formula; symmetry; case; observed; theory; result
Be5Fe; #216; -; "a = 5.884 Å (UNi5 type); Be5Fe (phase not stated): density 3.289 g/cm³ (X-ray density)"; GGA-PBEsol; "lattice parameter a 5.790 Å; mass density 3.452 g cm⁻³; mean distance to the closest neighbouring atom 2.155 Å; shortest Be nearest-neighbour distance 2.032 Å; maximum distance from Be to its first-shell neighbors 2.507 Å"
Cu4NiSi2S7; #5; at p = 3 GPa; Cu4NiSi2S7 (C2): a = 11.544, b = 5.319, c = 8.164 Å (powder X-ray diffraction, on the paper's own axes); r2SCAN meta-GGA; "lattice parameter a 11.48 Å; cell parameter along the b axis 5.129 Å; lattice constant c 8.088 Å; mass density 4.194 g cm⁻³; mean distance to the closest neighbouring atom 2.165 Å; shortest Ni nearest-neighbour distance 2.243 Å"
C3H5N9; #2; ε_biax = -3% in the (001) plane; -; HSE06+D3; "lattice parameter a 4.741 Å; cell parameter along the b axis 5.703 Å; lattice constant c 12.47 Å; mass density 1.717 g cm⁻³; mean distance to the closest neighbouring atom 1.186 Å; shortest N nearest-neighbour distance 1.018 Å"
Ta2WB6; #166; uniaxial strain ε = -1% along [11-20]; -; r2SCAN meta-GGA; "lattice parameter a 5.291 Å; lattice constant c 10.09 Å; mass density 12.51 g cm⁻³; mean distance to the closest neighbouring atom 1.948 Å; shortest W nearest-neighbour distance 2.420 Å; maximum distance from W to its first-shell neighbors 2.432 Å"
V2CoNiSi2; #115; ε_biax = +1% in the (001) plane; -; GGA-PBEsol; "lattice parameter a 3.855 Å; lattice constant c 5.354 Å; mass density 5.753 g cm⁻³; mean distance to the closest neighbouring atom 2.330 Å; shortest Co nearest-neighbour distance 2.321 Å; maximum distance from Co to its first-shell neighbors 2.355 Å"
MoNi2Ga; #123; -; -; r2SCAN meta-GGA; "lattice parameter a 2.677 Å; lattice constant c 6.914 Å; mass density 9.486 g cm⁻³; mean distance to the closest neighbouring atom 2.522 Å"
La2CoCuO6; #148; -; -; r2SCAN meta-GGA; "lattice parameter a 5.503 Å; lattice constant c 13.10 Å; mass density 7.194 g cm⁻³; mean distance to the closest neighbouring atom 2.020 Å"
YTaBi2O8; #65; -; -; r2SCAN meta-GGA; "lattice parameter a 7.060 Å; cell parameter along the b axis 7.094 Å; lattice constant c 6.825 Å; mass density 7.926 g cm⁻³; mean distance to the closest neighbouring atom 2.080 Å"
Pt2NiAgCo8; #10; uniaxial strain ε = +1% along [010]; -; GGA-PBEsol; "lattice parameter a 5.134 Å; cell parameter along the b axis 3.597 Å; lattice constant c 8.115 Å; mass density 11.99 g cm⁻³; mean distance to the closest neighbouring atom 2.450 Å; shortest Ag nearest-neighbour distance 2.567 Å"
Mn2Co2Nb2O9; #1; -; -; PBE+U; "lattice parameter a 5.316 Å; cell parameter along the b axis 5.320 Å; lattice constant c 14.27 Å"
LiLa2RuO6; P21/c; -1.2% biaxial strain in the (001) plane; LiLa2RuO6 (P21/c): a = 5.553, b = 5.601 Å (295 K, powder X-ray diffraction, on the paper's own axes); r2SCAN meta-GGA; "lattice parameter a 5.478 Å; cell parameter along the b axis 5.580 Å; lattice constant c 9.610 Å; mass density 6.618 g cm⁻³; mean distance to the closest neighbouring atom 2.051 Å; shortest La nearest-neighbour distance 2.396 Å"
In3Ga3PSb5; #6; uniaxial strain ε = +0.8% along [001]; -; r2SCAN meta-GGA; "lattice parameter a 7.621 Å; cell parameter along the b axis 4.401 Å; lattice constant c 10.90 Å; mass density 5.419 g cm⁻³; mean distance to the closest neighbouring atom 2.631 Å; shortest Ga nearest-neighbour distance 2.620 Å"
Kr; #229; at p = 4 GPa; Kr (solid, Fm-3m) at ambient pressure: density 2.79 g/cm³; HSE06+D3; "lattice parameter a 4.076 Å; mass density 4.110 g cm⁻³; mean distance to the closest neighbouring atom 3.530 Å; shortest Kr nearest-neighbour distance 3.530 Å; maximum distance from Kr to its first-shell neighbors 3.530 Å; (V − V_0)/V_0 -39.05 %"
Hf2Zr3N4; #164; -; -; r2SCAN meta-GGA; "lattice parameter a 3.220 Å; lattice constant c 13.21 Å; mass density 9.609 g cm⁻³; mean distance to the closest neighbouring atom 2.266 Å"
ordered Sn0.5Ge0.5Pb3; #25; -; -; r2SCAN meta-GGA; "lattice parameter a 4.743 Å; cell parameter along the b axis 4.757 Å; lattice constant c 13.66 Å; mass density 7.726 g cm⁻³; mean distance to the closest neighbouring atom 2.893 Å; shortest Pb nearest-neighbour distance 2.807 Å"
In2Ga2BAs5; #8; -; -; HSE06 hybrid DFT; "lattice parameter a 13.24 Å; cell parameter along the b axis 3.976 Å; lattice constant c 9.837 Å; mass density 5.516 g cm⁻³; mean distance to the closest neighbouring atom 2.346 Å; angle between the a and c axes of the conventional cell 118.7 °"